Calculated properties

[r2SCAN+U+rVV10] CoSbPO6 (P312): ΔE_f = -1.73 eV per atom
[hybrid DFT (HSE06)] triclinic AlPO4 (P-1, No. 2): computed E_g (direct) = 6.58 eV
[DFT (r2SCAN)] cubic Fe2MoAl (Fm-3m, No. 225): net spin moment = 0.00 μ_B/atom
[DFT (r2SCAN)] AuInHfF6 (Fmmm): net spin moment = 0.00 μ_B/atom
[r2SCAN+rVV10] orthorhombic AgRuS3 (Pca2_1, No. 29): net spin moment = 0.00 μ_B/atom
[DFT (r2SCAN)] L12 MnPt3 (Pm-3m): ρ = 17.80 g/cm³, energy above the lowest-energy combination of other phases = -41 meV/atom, atomization energy per atom = 5.58 eV per atom, N(E_F) = 0.72 per eV per atom
[PBEsol+DMFT at 600 K] tetragonal BaYCu2O5 (P4/mmm, No. 123), double counting: following, bands: pbesol, kelvin: 600: smaller of the magnetic-ion shares of the valence and conduction band edge states in DMFT, taken as 0 when no gap exists or a wide band sets it = 0.00 %
[DFT (r2SCAN)] orthorhombic BaYCuO3 (Pnma, No. 62): computed energy band gap = 2.15 eV
[r2SCAN+rVV10] orthorhombic CdAlSbSe (Pca2_1, No. 29): ΔE_f = -0.51 eV per atom
[r2SCAN+rVV10] trigonal Cu13Cd4Sb4S20 (P3, No. 143), ISPIN = 1: mean atomic volume = 19.9 Å³/atom
[r2SCAN+rVV10] tetragonal CdSb2 (I4_1/amd, No. 141): mean atomic volume = 34.6 Å³/atom
[DFT (r2SCAN)] ScRhB (P2/m): ρ = 6.77 g/cm³, atomization energy per atom = 6.04 eV per atom, N(E_F) = 0.344 per eV per atom
[r2SCAN+rVV10] monoclinic S (P2/c, No. 13), ISPIN = 1: mean atomic volume = 24.4 Å³/atom [measured: S (Fddd): volume 25.32 Å³/atom (diffraction)]
[a photovoltaic cell's simulation (drift-diffusion, with HSE06's gap and AMSET on r2SCAN's bands)] cubic ordered GaAs0.25P0.75 (P-43m, No. 215): power conversion efficiency under lamp illumination = 14.0 %, fill factor (FF) under the lamp = 75 %, J_sc/P_in under the lamp = 216 mA/W, V_oc under lamp light = 0.86 V
[hybrid DFT (HSE06)] monoclinic BaCoO2 (C2, No. 5): computed energy band gap = 2.19 eV
[DFT (r2SCAN)] orthorhombic Ta2Ir5Si (Cmc2_1, No. 36): ΔE_f = -0.68 eV per atom